Simulation summary

Measurements on ZrCo (Pm-3m) find a volume of 16.29 Å³/atom (diffraction). When B2 ZrCo (Pm-3m) is calculated with LDA, the volume per atom is 15 Å³/atom.
Experimentally, Cu3N (Pm-3m) has a volume of 13.87 Å³/atom (diffraction). We ran HSEsol on anti-ReO3 copper(I) nitride and found that its volume per atom is 13 Å³/atom.
Experimentally, Zn3In2S6 (P3m1) has a volume of 22.29 Å³/atom (diffraction). We ran HSE06 on Zn₃In₂S₆ (P3m1) and found that its volume per atom is 22 Å³/atom.
When Cs2Sb (Pnma) is measured, the volume is 46.27 Å³/atom (diffraction). When Cs₂Sb (Pnma) is calculated with rev-vdW-DF2, the volume per atom is 47 Å³/atom.